First-principles data

At the GGA-PBEsol level, Zr₂TiNiSi₄ (Pm, no. 6) (remark: without LO-TO splitting) shows a highest phonon wavenumber at q = 0 (without LO–TO splitting) of 409 cm⁻¹.

At the HSE level, L12 Fe₃Ge (-3% [111] uniaxial strain) shows an electronic DOS in a window of about ±0.2 eV centered on the Fermi energy of 0.332 states/eV per atom, a spin polarization ratio near the Fermi energy of -27.35 %, a highest spin moment of any atom of 3.021 Bohr magnetons, an E(ε) − E(0) of 8.921 meV atom⁻¹ and a uniaxial stress (+ tensile, − compressive) of -7.626 GPa. Measurements on unstrained Fe3Ge (Pm-3m) find an ordered moment of 2.2 μB (for Fe, magnetization and Mossbauer spectroscopy).

At the r²SCAN level, MnMg₃Se₄ (P-42m, no. 111) shows a highest Γ-point phonon frequency of the simulation cell of 331.4 cm⁻¹ and a highest spin moment of any atom of 4.462 Bohr magnetons.

According to r²SCAN, InGa5P3Bi3 (P3m1) has an enthalpy of formation of -0.1 eV atom⁻¹.

At the PBEsol0 level, In₂GaP₃ (I-4m2, no. 119) (under an applied pressure of 2 GPa) shows a theoretical band-gap energy of 2.3 eV.

According to r²SCAN, ZnS (R3m, no. 160) (under biaxial strain of +4.5% in the (0001) plane) has a lowest ω_opt(Γ) (< 0 if imaginary) of 58.70 cm⁻¹.

According to r²SCAN, Ti2Al (I4/mmm) has a unit-cell parameter a of 3.175 Å, a c-axis lattice parameter of 9.869 Å, a crystallographic density Dx of 4.098 g/cc and a mean nearest-neighbour distance of 2.783 Å.

According to SOGGA, B-Ta₂O₅ (under an applied pressure of 9 GPa) has a relative permittivity εr (electronic contribution, averaged over directions) of 5.849 and a zero-frequency electronic refractive index (directional average) of 2.418. Measurements on Ta2O5 (phase not stated) at ambient pressure find an electronic permittivity of 4.84 (from refractive index squared) and a refractive index of 2.24 (single crystal, at 514.5 nm).

According to HSE, RhGaS (Pmn2₁, no. 31) has a unit-cell parameter a of 2.907 Å, a b-axis lattice constant of 5.395 Å, a c-axis lattice parameter of 6.145 Å, a crystallographic density Dx of 7.052 g/cc, a mean nearest-neighbour distance of 2.327 Å and a distance from sulfur to the closest atom in its first coordination shell of 2.270 Å.

At the GGA-PBEsol level, Nb₂RuAl₃ (R-3m, no. 166) shows a C33 of 292.1 GPa, a C44 of 106.2 GPa, a Drude plasma energy ħω_p averaged over directions of 3.947 eV, an intraband plasma frequency ωp (E ∥ ab) of 4.015 eV, a Drude plasma energy ħω_p along the c axis of 3.807 eV and a direction-averaged resistivity scaling figure of merit (ρ0λ) of 11.72 10⁻¹⁶ Ω m².

At the PBEsol+DMFT level, Ni2PdO4 (Cmmm) (remark: not the ground state) shows a theoretical band-gap energy of 1.5 eV.

At the PET-OMat-S (machine-learned potential) level, BaCd₂ (P6/mmm, no. 191) (remark: doubtful: it relaxed to a cell whose proportions differ from the given one's by over 8%; without LO-TO splitting) shows a highest phonon wavenumber at q = 0 (without LO–TO splitting) of 108 cm⁻¹.

According to HSE, Ba₆Se₃Te₂S (C2/m, no. 12) has a crystallographic density Dx of 4.872 g/cc, a mean nearest-neighbour distance of 3.294 Å, a unit-cell parameter a of 15.04 Å, a b-axis lattice constant of 6.765 Å, a c-axis lattice parameter of 9.522 Å and a cell angle beta (conventional cell) of 108.5 degrees.

At the r2SCAN+SOC level, LaYMgAl (Imm2) shows a volume of 27 Å3/atom.

According to r²SCAN, Ge3N4 (P31c) (+3.6% biaxial strain in the (11-20) plane, other dimensions held) has an E(ε) − E(0) of 41.77 meV atom⁻¹ and a mean in-plane stress (negative in compression) of 14.00 GPa.

According to HSE, Mn₂B (I4/mcm, no. 140) (in the Co₂B lattice) has a theoretical band-gap energy of 0.0 eV. Experimentally, unstrained Mn2B (phase not stated) has a band gap of 0 eV (a metal, no gap).

According to HSE06+D3, LaH₂Br (R-3m, no. 166) (under an applied pressure of 3 GPa) has a theoretical minimum vertical band gap of 3.622 eV.

At the rev-vdW-DF2 level, LaLuO3 (Pnma) (+2% uniaxial strain along [100], other dimensions held) shows a theoretical band-gap energy of 4.5 eV. Experiment gives LaLuO3 (Pnma) an optical gap of 5.6 eV (at an unstated temperature, on a single crystal).

According to SOGGA11, RuRhInSn (F-43m, no. 216) (remark: without LO-TO splitting) has a highest phonon wavenumber at q = 0 (without LO–TO splitting) of 166 cm⁻¹.

According to HSE06+D3(BJ), HfZrTiS₂Se₄ (Cm, no. 8) has a theoretical band-gap energy of 0.8 eV.

At the WC level, ZrPtPdZn (Imm2, no. 44) shows an electronic DOS in a window of about ±0.2 eV centered on the Fermi energy of 0.591 states/eV per atom and an average Fermi velocity of 4.849 10⁵ m/s.

At the PET-OMAD-S (machine-learned potential) level, TaNb₃PN₃ (Cm, no. 8) (remark: without LO-TO splitting) shows a highest phonon wavenumber at q = 0 (without LO–TO splitting) of 542 cm⁻¹.

At the GGA-PBEsol level, PbSiAs₂ (I-42d, no. 122) shows a volume of 24 Å3/atom.

According to GGA-PBEsol, Zr₅NbC₂N₄ (Amm2, no. 38) has a bulk modulus B of 216 GPa.

At the BEEF-vdW level, LuWO4 (P2/c) (+1.6% biaxial strain in the (010) plane) shows a volume of 13 Å3/atom.

According to PET-OMat-S (machine-learned potential), hexagonal close-packed Lu (under biaxial strain of +3% in the (11-20) plane) has a lowest ω_opt(Γ) (< 0 if imaginary) of 64.65 cm⁻¹.

According to optB86b-vdW, VS₂ (P6₃mc, no. 186) (remark: not the ground state; doubtful) has an electronic DOS in a window of about ±0.2 eV centered on the Fermi energy of 0.793 states/eV per atom.

According to HSE, B₂PAs (P-4m2, no. 115) has a theoretical band-gap energy of 1.8 eV.

At the r²SCAN level, CdSc₃N (Pm-3m, no. 221) shows a volume of 18 Å3/atom.

According to TASK, ordered Sc₀.₂₅In₀.₅Al₀.₂₅N (I-4, no. 82) has a theoretical band-gap energy of 2.7 eV.

According to GGA-PBEsol, WRhPtNi (I-4m2) has a C13 of 237.7 GPa, a C33 of 464.3 GPa, a C44 of 170.6 GPa, a Drude plasma energy ħω_p averaged over directions of 4.970 eV, an intraband plasma frequency ωp (E ∥ ab) of 4.830 eV and a Drude plasma energy ħω_p along the c axis of 5.237 eV.

According to WC, Pd₂P₄SO₁₁ (P2, no. 3) (remark: doubtful: it includes the strain energy of another functional's geometry) has an enthalpy of formation of -1.5 eV atom⁻¹.